Computed values

According to HSE06 hybrid DFT, InAlS₃ (indium aluminum sulfide) (R3c) (-4.5% uniaxial strain along [0001]) has a calculated minimum direct band gap of 2.839 eV.
At the rVV10 level, Sr₂SCl₂ (R-3m) shows a calculated minimum direct band gap of 3.921 eV.
According to HSE06 hybrid DFT, InAl₂N₃ (indium aluminum nitride) (Cc) has a calculated minimum direct band gap of 3.284 eV.
According to M05, B2CS (I-42d) has a calculated minimum direct band gap of 3.048 eV.
According to revTPSS, Ga₃AlN₄ (gallium aluminum nitride) (P-43m) has a calculated minimum direct band gap of 2.213 eV. When Ga3AlN4 (alloy, P63mc) is measured, the band gap is 3.95 eV (film, 106 nm, 300 K, spectroscopic ellipsometry).
At the MGGAC level, RbTlTeSe₄ (Cm) shows a calculated minimum direct band gap of 1.562 eV.
According to HSE06 hybrid DFT, ZnSeF (C2) (+1.6% biaxial strain in the (001) plane) has a calculated minimum direct band gap of 2.931 eV, an energy relative to the unstrained structure of 1.846 meV/atom and a mean in-plane stress σ∥ (positive = tensile) of 0.793 GPa.
At the QSGW level, RbNaCa₂AsSb (P4mm) shows a calculated minimum direct band gap of 2.216 eV.
At the N12 level, Cs₂SnCl₅I (I4mm) (on the lattice of Cs2GeCl5I) shows a calculated minimum direct band gap of 1.757 eV.
At the HSE06 hybrid DFT level, Ca₂SnSe₂S (Imm2) (+1.5% biaxial strain in the (001) plane) shows a calculated minimum direct band gap of 1.873 eV.
According to HSE06 hybrid DFT, PbPdPt₂O₆ (lead palladium platinum oxide) (Cmmm) (remark: doubtful) has a calculated minimum direct band gap of 0.544 eV.
According to HSE06 hybrid DFT, zircon-type lutetium orthovanadate (I4₁/amd) has a calculated minimum direct band gap of 4.479 eV. In the lab, it shows a band gap of 3.79 eV (normal-incidence reflectance maximum).
At the DD-r2SCANH level, scandium(III) sulfide (Fddd) shows a calculated minimum direct band gap of 2.269 eV. As measured, Sc2S3 (Fddd) has a band gap of 2.8 eV.
According to SG4, Rb₂SeBr₄ (I4/mmm) (+2% biaxial strain in the (110) plane, other dimensions held) has a calculated minimum direct band gap of 1.986 eV.
According to LAK, delafossite silver aluminate (R-3m) (-0.5% biaxial strain in the (0001) plane) has a calculated minimum direct band gap of 3.384 eV.
According to HSEsol, dicopper tin trisulfide (Imm2) (remark: doubtful) has a calculated minimum direct band gap of 0.593 eV.